Computed values

Crystal, Space group, Theory, Remark, Result, experimental value
tetragonal intermetallic Fe2CoPt, P4/mmm, r²SCAN, -, maximum local moment m_max 3.19 Bohr magnetons; saturation magnetization 0.00 T; magnitude of the spin polarisation of the Fermi-level density of states 0.00 %; magnetic energy difference ΔE = E_other − E_FM (lowest-energy other order) -4 meV per magnetic atom, -
monoclinic intermetallic Fe7Al8, C2/m, r²SCAN, the magnetic order is undecided, maximum local moment m_max 2.41 Bohr magnetons; saturation magnetization 0.86 T; magnitude of the spin polarisation of the Fermi-level density of states 7 %; magnetic energy difference ΔE = E_other − E_FM (lowest-energy other order) 1 meV per magnetic atom, -
Gd3Sc5O12, Ia-3d, r²SCAN, the magnetic order is undecided, maximum local moment m_max 6.90 Bohr magnetons; saturation magnetization 0.00 T; magnetic energy difference ΔE = E_other − E_FM (lowest-energy other order) 0.0 meV per magnetic atom, -
C15 TiFe2, Fd-3m, r²SCAN, -, maximum local moment m_max 2.49 Bohr magnetons; saturation magnetization 0.99 T; magnitude of the spin polarisation of the Fermi-level density of states 6 %, "TiFe2 (P63/mmc): ordered moment = 1.4 μB (for Fe, the largest, on the 6h site, at 4 K)"
trigonal intermetallic CoBi3, P-3m1, r²SCAN+rVV10, the magnetic order is undecided, maximum local moment m_max 2.14 Bohr magnetons; saturation magnetization 0.19 T; magnitude of the spin polarisation of the Fermi-level density of states 23 %; magnetic energy difference ΔE = E_other − E_FM (lowest-energy other order) 0.0 meV per magnetic atom, -
tetragonal intermetallic Co3Ga2, P4/mmm, r²SCAN+rVV10, the magnetic order is undecided, maximum local moment m_max 2.19 Bohr magnetons; saturation magnetization 0.49 T; magnitude of the spin polarisation of the Fermi-level density of states 31 %; magnetic energy difference ΔE = E_other − E_FM (lowest-energy other order) 73 meV per magnetic atom, -
monoclinic intermetallic FeRh3Bi8, Cm, r²SCAN+rVV10, -, maximum local moment m_max 2.54 Bohr magnetons; saturation magnetization 0.00 T; magnitude of the spin polarisation of the Fermi-level density of states 0.00 %; magnetic energy difference ΔE = E_other − E_FM (lowest-energy other order) -30 meV per magnetic atom, -
orthorhombic intermetallic La10Co7Ga3, Pmc2_1, r²SCAN, -, maximum local moment m_max 1.62 Bohr magnetons; saturation magnetization 0.00 T; magnitude of the spin polarisation of the Fermi-level density of states 0.00 %; magnetic energy difference ΔE = E_other − E_FM (lowest-energy other order) -11 meV per magnetic atom, -
orthorhombic intermetallic Mn2Pd2Be, Immm, r²SCAN, -, maximum local moment m_max 3.84 Bohr magnetons; saturation magnetization 0.00 T; magnitude of the spin polarisation of the Fermi-level density of states 0.00 %; magnetic energy difference ΔE = E_other − E_FM (lowest-energy other order) -15.3 meV per magnetic atom, -
monoclinic nickel hafnium nitride NiHf2N3, C2/m, r²SCAN, the magnetic order is undecided, maximum local moment m_max 0.94 Bohr magnetons; saturation magnetization 0.15 T; magnetic energy difference ΔE = E_other − E_FM (lowest-energy other order) -0.3 meV per magnetic atom, -
orthorhombic titanium manganese nickel silicide Ti4Mn5NiSi2, Amm2, r²SCAN, -, maximum local moment m_max 2.83 Bohr magnetons; saturation magnetization 0.34 T; magnitude of the spin polarisation of the Fermi-level density of states 15 %; magnetic energy difference ΔE = E_other − E_FM (lowest-energy other order) -28 meV per magnetic atom, -
tetragonal titanium cobalt zinc carbide Ti5Co2ZnC5, P4/mmm, r²SCAN, -, maximum local moment m_max 1.55 Bohr magnetons; saturation magnetization 0.00 T; magnitude of the spin polarisation of the Fermi-level density of states 0.00 %; magnetic energy difference ΔE = E_other − E_FM (lowest-energy other order) -6.8 meV per magnetic atom, -
Rb2CuPd2S4, C2/m, r²SCAN+rVV10, -, maximum local moment m_max 0.36 Bohr magnetons; saturation magnetization 0.00 T; magnetic energy difference ΔE = E_other − E_FM (lowest-energy other order) -11 meV per magnetic atom, -
tetragonal lutetium iron cobalt carbide Lu3FeCo2C3, P-4m2, r²SCAN, -, maximum local moment m_max 1.88 Bohr magnetons; saturation magnetization 0.00 T; magnitude of the spin polarisation of the Fermi-level density of states 0.00 %; magnetic energy difference ΔE = E_other − E_FM (lowest-energy other order) -83.6 meV per magnetic atom, -
triclinic mercury manganese fluoride Hg2MnF6, P-1, r²SCAN+U+rVV10, -, maximum local moment m_max 4.14 Bohr magnetons; saturation magnetization 0.00 T; magnetic energy difference ΔE = E_other − E_FM (lowest-energy other order) -12 meV per magnetic atom, -
Cu2TcO3, C2/m, r²SCAN+U, -, maximum local moment m_max 1.70 Bohr magnetons; saturation magnetization 0.00 T; magnetic energy difference ΔE = E_other − E_FM (lowest-energy other order) -7 meV per magnetic atom, -
tetragonal Ag2Cu2FeGa3Se8, P-4m2, r²SCAN, -, maximum local moment m_max 3.47 Bohr magnetons; saturation magnetization 0.00 T; magnetic energy difference ΔE = E_other − E_FM (lowest-energy other order) -359 meV per magnetic atom, -
PuNi3-type ThFe3, R-3m, r²SCAN, -, maximum local moment m_max 2.75 Bohr magnetons; saturation magnetization 1.16 T; magnitude of the spin polarisation of the Fermi-level density of states 45 %; magnetic energy difference ΔE = E_other − E_FM (lowest-energy other order) 20 meV per magnetic atom, "saturation moment per atom = 1.03 μB (PuNi3 type, 0 K)"
orthorhombic lanthanum molybdenum sulfide La3MoS6, Pnnm, r²SCAN+rVV10, -, maximum local moment m_max 1.97 Bohr magnetons; saturation magnetization 0.00 T; magnetic energy difference ΔE = E_other − E_FM (lowest-energy other order) -16 meV per magnetic atom, -
hexagonal yttrium iron silicide YFe3Si2, P6_3/mmc, r²SCAN, -, maximum local moment m_max 2.77 Bohr magnetons; saturation magnetization 0.76 T; magnitude of the spin polarisation of the Fermi-level density of states 4 %; magnetic energy difference ΔE = E_other − E_FM (lowest-energy other order) 10 meV per magnetic atom, -
trigonal copper gold oxide Cu2Au4O3, P-3m1, r²SCAN, the magnetic order is undecided, maximum local moment m_max 0.94 Bohr magnetons; saturation magnetization 0.08 T; magnitude of the spin polarisation of the Fermi-level density of states 2 %; magnetic energy difference ΔE = E_other − E_FM (lowest-energy other order) -2 meV per magnetic atom, -
monoclinic strontium manganese nitride SrMnN2, P2_1/c, r²SCAN, -, maximum local moment m_max 1.92 Bohr magnetons; saturation magnetization 0.00 T; magnitude of the spin polarisation of the Fermi-level density of states 0.00 %; magnetic energy difference ΔE = E_other − E_FM (lowest-energy other order) -99 meV per magnetic atom, -
trigonal manganese zirconium selenide MnZrSe3, P-31m, r²SCAN+rVV10, -, maximum local moment m_max 4.30 Bohr magnetons; saturation magnetization 0.00 T; magnetic energy difference ΔE = E_other − E_FM (lowest-energy other order) -89 meV per magnetic atom, -
orthorhombic TiRuTeO7, Pmn2_1, r²SCAN+rVV10, -, maximum local moment m_max 0.98 Bohr magnetons; saturation magnetization 0.00 T; magnitude of the spin polarisation of the Fermi-level density of states 0.00 %; magnetic energy difference ΔE = E_other − E_FM (lowest-energy other order) -18 meV per magnetic atom, -
hexagonal niobium vanadium nitride Nb4VN5, P6_3/mmc, r²SCAN, -, maximum local moment m_max 1.39 Bohr magnetons; saturation magnetization 0.00 T; magnitude of the spin polarisation of the Fermi-level density of states 0.00 %; magnetic energy difference ΔE = E_other − E_FM (lowest-energy other order) -157 meV per magnetic atom, -
triclinic Ni2O(SO4)2·9H2O, P1, r²SCAN+rVV10, -, maximum local moment m_max 1.70 Bohr magnetons; saturation magnetization 0.14 T, -
tetragonal strontium titanium carbide SrTiC, P4/nmm, r²SCAN, the magnetic order is undecided, maximum local moment m_max 0.07 Bohr magnetons; saturation magnetization 0.03 T; magnitude of the spin polarisation of the Fermi-level density of states 2 %, -
hexagonal manganese rhodium boride MnRhB, P-62m, r²SCAN, -, maximum local moment m_max 3.59 Bohr magnetons; saturation magnetization 1.41 T; magnitude of the spin polarisation of the Fermi-level density of states 53 %; magnetic energy difference ΔE = E_other − E_FM (lowest-energy other order) 39.6 meV per magnetic atom, -
rhombohedral lithium tungsten technetium oxide Li2WTcO6, R3, r²SCAN+U, -, maximum local moment m_max 1.57 Bohr magnetons; saturation magnetization 0.00 T; magnetic energy difference ΔE = E_other − E_FM (lowest-energy other order) -55 meV per magnetic atom, -
monoclinic gallium vanadium oxide Ga4VO8, C2/m, HSE06, the magnetic order is undecided, maximum local moment m_max 0.80 Bohr magnetons; saturation magnetization 0.08 T; magnetic energy difference ΔE = E_other − E_FM (lowest-energy other order) 0.0 meV per magnetic atom, -
triclinic Na6Mn3Si2O10, P1, r²SCAN+U, -, maximum local moment m_max 4.02 Bohr magnetons; saturation magnetization 0.20 T; magnetic energy difference ΔE = E_other − E_FM (lowest-energy other order) -114 meV per magnetic atom, -
rhombohedral magnesium zinc nickel oxide Mg2Zn2NiO5, R-3m, HSE06, -, maximum local moment m_max 1.70 Bohr magnetons; saturation magnetization 0.00 T, -